Computed values

formula; system; experiment; functional; volume [A^3/atom]
omeiite (OsAs₂); +1% (010) biaxial strain; unstrained OsAs2 (Pnnm): volume = 16.82 Å³/atom (diffraction); DFT (LDA); 17.1